First-principles data

When Cr3Si-type Mo3Pt is calculated with LAK, the atomic volume is 16.1 Å³ per atom. Experimentally, it has a volume of 15.50 Å³/atom (diffraction).
When Zr3SnN (Cmcm) is calculated with HISS, the atomic volume is 18.0 Å³ per atom.
We ran optPBE-vdW on güggenite (MgCu2O3) and found that its atomic volume is 10.4 Å³ per atom. Experimentally, it has a volume of 9.94 Å³/atom (diffraction).
When Cd3HgTe4 (Pmm2, #25) is calculated with r²SCAN, the atomic volume is 35.3 Å³ per atom.
We ran SevenNet-l3i5 (machine-learned potential) on SnBiSe2 (P2_1/m, #11) (remark: doubtful: it relaxed to a cell whose proportions differ from the given one's by over 8%) and found that its atomic volume is 27.9 Å³ per atom.
We ran r²SCAN on K2In2O2TeS (Pmm2, #25) and found that its atomic volume is 26.7 Å³ per atom.
We ran GGA-PBEsol on PtSn (Pm-3m, #221) and found that its atomic volume is 18.4 Å³ per atom. When PtSn (P63/mmc) is measured, the volume is 19.81 Å³/atom (diffraction).
We ran GGA-PBEsol on Hf3ZrSb2As2 (P-3m1, #164) (5% unlike-species pairs, P-3m1 ordering) and found that its atomic volume is 21.3 Å³ per atom.
We ran DFT-LDA on Ba3SSe2 (P-3m1) (+2% biaxial strain in the (11-20) plane) and found that its atomic volume is 34.0 Å³ per atom.
We ran PET-OMat-S (machine-learned potential) on PtIr5Al6 (Cmmm, #65) and found that its atomic volume is 13.9 Å³ per atom.
We ran PET-OMAD-S (machine-learned potential) on Ti6NbAl5 (P2/m, #10) and found that its atomic volume is 16.1 Å³ per atom.
We ran PET-MAD-S 1.6 (machine-learned potential) on rhombohedral perovskite LaCuO3 (-1% [11-20] uniaxial strain) and found that its atomic volume is 11.3 Å³ per atom. In experiments on unstrained LaCuO3 (R-3c), the volume is 11.54 Å³/atom (diffraction).
When TaNbZn6 (P4/mmm, #123) is calculated with r²SCAN, the atomic volume is 14.8 Å³ per atom.
We ran PET-MAD-S 1.6 (machine-learned potential) on RhSnS (P2_1/c, #14) and found that its atomic volume is 18.8 Å³ per atom.
When LaGaO (P4/nmm, #129) is calculated with GGA-PBEsol, the atomic volume is 21.3 Å³ per atom.
We ran DFT-LDA on CoCu (P-3m1, #164) (P = 15 GPa) and found that its atomic volume is 9.9 Å³ per atom.
We ran HSE06+D3(BJ) on TiPt2Se3Te3 (P3m1, #156) and found that its atomic volume is 21.7 Å³ per atom.
We ran r²SCAN on Ba4Cu (Fdd2) and found that its atomic volume is 55.4 Å³ per atom.
We ran HSE on CdSiN2 (I-42d) (+1.2% biaxial strain in the (001) plane) and found that its atomic volume is 11.8 Å³ per atom.
We ran r²SCAN on La2Pd4Ga3Si (P-4m2, #115) and found that its atomic volume is 19.3 Å³ per atom.
When In3Se (I4/mmm, #139) is calculated with r²SCAN, the atomic volume is 26.5 Å³ per atom.
When HfNb3In2 (P1) is calculated with HSE, the atomic volume is 19.6 Å³ per atom.
We ran MACE-MPA-0 (machine-learned potential) on In3Ga4Sb4As3 (R3m, #160) ((0001) plane strained biaxially by +2.4%) and found that its atomic volume is 30.9 Å³ per atom.
When BiSc3O6 (R-3, #148) is calculated with DFT-LDA, the atomic volume is 13.1 Å³ per atom.
We ran GGA-PBEsol on cubic potassium cadmium fluoride and found that its atomic volume is 17.0 Å³ per atom. Experiment gives KCdF3 (Pnma) a volume of 16.13 Å³/atom (diffraction).
We ran r²SCAN on BaVAs2O8 (C2/m, #12) ((001) plane strained biaxially by +0.5%) and found that its atomic volume is 14.5 Å³ per atom. Experimentally, unstrained BaVAs2O8 (P21/c) has a volume of 13.99 Å³/atom (diffraction).
When UWB4 (Cmmm, #65) ((001) plane strained biaxially by +2%) is calculated with PET-OMat-S (machine-learned potential), the atomic volume is 10.7 Å³ per atom.
We ran GGA-PBEsol on CuMoO4 (copper molybdate) (Cmcm, #63) (+0.8% [100] uniaxial strain) and found that its atomic volume is 12.7 Å³ per atom. In the lab, unstrained CuMoO4 (P-1) shows a volume of 12.68 Å³/atom (diffraction).
When Ta4MoSSe9 (R3m, #160) is calculated with rVV10, the atomic volume is 22.2 Å³ per atom.
We ran r²SCAN on Sc3NiZn2 (P-3m1, #164) (P = 3 GPa) and found that its atomic volume is 17.0 Å³ per atom.
We ran r²SCAN on hexagonal Ni2In (P63/mmc) and found that its atomic volume is 13.6 Å³ per atom. Experimentally, it has a volume of 12.97 Å³/atom (diffraction).
We ran r²SCAN on Hf4Ag3AuCu16 (P-43m, #215) (P = 1.5 GPa) and found that its atomic volume is 13.5 Å³ per atom.